[r2SCAN] B2 LiTl (110), 21.7 Å slab: vacuum work function = 3.51 eV
[HSE06] cubic InMgRhZr (110) in F-43m, cubic, 7.0 Å slab: vacuum work function = 3.85 eV
[HSE06] La2CdZnAs2O2 in P-4m2, neutral F interstitial, 32-atom cell (remark: doubtful: the cell, or its vacuum, may be too small for this result): theoretical max. energy gap near E_F = 0.984 eV, theoretical HOMO-LUMO energy gap ΔE_HL = 0.000 eV
[r2SCAN] β-AgGaO2 (010), 10.6 Å slab: VBM depth below vacuum = 6.32 eV
[HSE06] triclinic ordered Hf1.25Zr0.25Ti0.5N in P1, triclinic, neutral V_Ti, 36-atom supercell, referenced to the pure elements (remark: doubtful: it includes the strain energy of another functional's geometry): formation energy E_f = 3.88 eV
[PET-OMAD-S (machine-learned potential)] NaSrBi in P-62m, (10-10) surface, 14.4 Å film: specific surface energy = 0.55 J m-2
[PBEsol] orthorhombic Al4NiRu3 in Pmmm, orthorhombic: average DOS within approximately ±0.4 eV of the Fermi level = 0.555 states/eV per atom
[r2SCAN] cubic MnRh2Sc in Fm-3m, cubic (remark: without LO-TO splitting): highest Γ-point phonon frequency = 243 cm^-1
[r2SCAN] monoclinic InNa3P2 in P21/c, monoclinic, Sn_In (site 1 of 2), 1 out of 8 (remark: doubtful): ΔE_sub = 1.05 eV
[PBEsol] tetragonal Al3Sc5 in P4/mmm, tetragonal: lowest Γ-point phonon frequency excluding acoustic modes (imaginary reported as negative) = 95.27 cm^-1
[PBEsol] Mn3Pt5 in P2/m, neutral Mn vacancy (next to 2 Mn and 10 Pt), 32-atom cell: average DOS within approximately ±0.4 eV of the Fermi level = 0.723 states/eV per atom, spin polarization around the Fermi energy = 3.44 %, total magnetic moment per cell = 4.012 Bohr magnetons, maximum local spin moment = 3.619 Bohr magnetons
[PBEsol+SOC] ScIn5N6 in P3m1, neutral In vacancy (site 5 of 5), 36-atom cell: total magnetic moment per cell = 2.997 Bohr magnetons, maximum local spin moment = 0.503 Bohr magnetons, max. abs. orbital moment on a single atom = 0.002 Bohr magnetons
[HSE06] VPt8 in I4/mmm (remark: doubtful: it includes the strain energy of another functional's geometry): ΔH_f = -0.32 eV atom⁻¹
[r2SCAN] monoclinic Ir2Ni8Zn in C2/m, monoclinic: lattice parameter a = 12.74 angstrom, cell length b = 3.597 angstrom, cell parameter along the c axis = 5.683 angstrom, crystal density = 12.22 g/cm^3, average nearest-neighbor distance = 2.475 angstrom, ∠(a, c) of the conventional cell = 106.4 degrees
[SOGGA] rhombohedral La3Pt4 in R-3, rhombohedral, Pd_Pt (site 2 of 3), 1 out of 16 (remark: doubtful: it includes the strain energy of another functional's geometry): ΔE_sub = 0.38 eV
[r2SCAN] monoclinic ordered Ba0.5Sr0.5Mg2Ti2O7 in Cm, monoclinic (remark: doubtful): conduction-band effective mass = 1.26 m_0
[PET-OMat-S (machine-learned potential)] triclinic CuO8W2Y in P-1, triclinic: average volume per atom = 13.5 Å³ per atom; vs experimental value: CuO8W2Y (P1): volume = 12.59 Å³/atom (diffraction)
[r2SCAN] triclinic AgHg3ScY in P1, triclinic (remark: doubtful: it includes the strain energy of another functional's geometry): energy relative to the composition-weighted average of YScAg4 and YScHg4 in their C2/m forms = -2.432 meV per atom
[AM05] tetragonal AgAl9CuTi in P4mm, tetragonal, Ga_Al (next to 8 Al, 2 Cu and 2 Ti), 1 out of 36: average DOS within approximately ±0.4 eV of the Fermi level = 0.404 states/eV per atom
[PBEsol] rhombohedral InSTi2 (11-20) in R3m, rhombohedral, 8.4 Å slab: average DOS within approximately ±0.2 eV of the Fermi level = 0.881 states/eV per atom
[r2SCAN] monoclinic HfMo4N8W3 in Pm, monoclinic, Se_N (site 2 of 8), 1 out of 16: average DOS within approximately ±0.4 eV of the Fermi level = 0.321 states/eV per atom
[revTPSS] Mo2Ir5Pt in Amm2: theoretical bandgap = 0.00 eV
[r2SCAN] Ba2MgF6 in P-3m1, (10-10) surface, 9.9 Å film: specific surface energy = 0.70 J m-2
[r2SCAN] orthorhombic Cd2Ga9La3Zn in F222, orthorhombic: average bond length from Cd to its 4 closest atoms = 2.679 angstrom
[PET-OMat-S (machine-learned potential)] trigonal AgAl3NiPt (11-20) in P3m1, trigonal, 7.2 Å slab: specific surface energy = 1.14 J m-2
[HSE06] hexagonal Al5Co2 in P63/mmc, hexagonal, Fe_Co (6-fold site), 1 out of 8: ΔE_sub = 1.73 eV
[HSE06] tetragonal BaPRu (101) in P4/nmm, tetragonal, 14.9 Å slab (remark: doubtful: it includes the strain energy of another functional's geometry): specific surface energy = 0.94 J m-2
[PBEsol] triclinic CoCr2SSe3 in P1, triclinic, neutral V_Se (site 2 of 3), 28 atoms per supercell (remark: doubtful): average DOS within approximately ±0.4 eV of the Fermi level = 0.796 states/eV per atom, total magnetic moment per cell = 0.018 Bohr magnetons, maximum local spin moment = 1.817 Bohr magnetons
[HSE06] monoclinic FeHgO in C2/m, monoclinic (remark: doubtful: it includes the strain energy of another functional's geometry): ΔH_f = -0.59 eV atom⁻¹
[PBEsol] Ag6Cu in R-3m, (11-20) surface, 7.1 Å film: vacuum work function = 4.30 eV
[WC] hexagonal PZr, S_P (site 1 of 2), 1 out of 16 (remark: doubtful: it includes the strain energy of another functional's geometry): ΔE_sub = -0.42 eV
[PBEsol+D3(BJ)+U] ilmenite O3SnZn, Cd_Sn, with 25% cadmium: total magnetic moment per cell = 1.997 Bohr magnetons, maximum local spin moment = 0.271 Bohr magnetons